Crystal  Symmetry  System  measured  Method  Remark  Result
CaGeF6  Fm-3m  -  -  SevenNet-l3i5+D3(BJ) (machine-learned potential)  -  min. optical phonon freq. at Γ (imag. as negative) -48.60 1/cm
monoclinic Ga2AlPO7  Cm  -  -  M06-SX  -  theoretical minimum direct band gap 6.650 eV
orthorhombic NaH2N  Pmmn  -  NaH2N (Fddd): volume = 11.79 Å³/atom (diffraction)  DFT-r2SCAN  -  volume per atom 9.4 Å³/atom
chalcopyrite SnCdSb2  -  +2.4% biaxial strain in the (100) plane  -  DFT (LDA)  -  volume per atom 33.8 Å³/atom
cubic Cd3MgO4  P-43m  -  -  DFT-PBEsol  -  volume per atom 14.9 Å³/atom
monoclinic PbCaSr2Te4  P2/m  +1% uniaxial strain along [001]  -  DFT-r2SCAN  without LO-TO splitting  highest optical phonon frequency at Γ 173 1/cm
PdCuGa2  Fm-3m  -  -  RPA@r2SCAN  -  ΔEf -0.34 eV atom⁻¹
trigonal TlSbTeO6  P312  -1% biaxial strain in the (0001) plane  -  HSEsol  -  theoretical energy gap 3.11 eV